Formula  Space group  Case  Functional  Cell volume per atom [Å³ per atom]  observed
GaSnSb  P-3m1  -  r2SCAN+SOC  31.3  -
diamond cubic Sn  -  (110) in-plane biaxial strain of -1%  LDA  33.9  unstrained Sn (Fd-3m): volume = 34.19 Å³/atom (diffraction)